Formula; Symmetry; Case; measured; Functional; Remark; Result
Mg2N2Sr; P-3m1; -; -; PET-OMAD-S (machine-learned potential); -; "elastic constant C44 85.63 GPa; Poisson's ratio (Hill average) 0.193; longitudinal speed of sound in a polycrystal 7.183 km/s; transverse speed of sound in a polycrystal 4.430 km/s; elastic Debye temperature 600.2 K"
ZnSnF6; R-3; -; -; LDA; -; computed band gap 3.75 eV
AgAu5; Cmmm; +0.5% axial strain in the [010] direction; -; BEEF-vdW; -; "density of states within about 0.2 eV of the Fermi level 0.291 states/eV per atom; energy relative to the unstrained cell 0.024 meV/atom; uniaxial stress, positive in tension 0.190 GPa"
ordered MgSe0.75S0.25; Pm-3m; -; -; HSE06@PBE; -; computed band gap 2.86 eV
Ag3I4Li; I-42m; -; -; PBEsol; -; bulk modulus 26 GPa
IrRbS2; R3m; -; -; r2SCAN+SOC; -; computed band gap 1.52 eV
ordered AlP0.6As0.4; R3m; -; -; r2SCAN+rVV10; doubtful: it includes the strain energy of another functional's geometry; formation energy -0.67 eV per atom
AlAuC2Nb4; P-6m2; -; -; vdW-DF3-opt2; doubtful: it includes the strain energy of another functional's geometry; formation energy -0.53 eV per atom
wurtzite boron monophosphide; -; -; BP (F-43m): smallest direct gap = 4.25 eV (film, photo- and electroreflectance); r²SCAN; -; computed smallest direct gap 2.941 eV
Cs2KAu3Br6; C2/m; -; -; r²SCAN; -; formation energy -1.14 eV per atom
F6K3Zn; P-1; -3% equibiaxial strain in (001); -; r2SCAN+D3(BJ); doubtful: a missing or small moment may come from starting with too little spin, or none; density of states within about 0.2 eV of the Fermi level 0.986 states/eV per atom
FO4Sb2Tl; C2/m; -; -; LDA; doubtful: it includes the strain energy of another functional's geometry; formation energy -1.53 eV per atom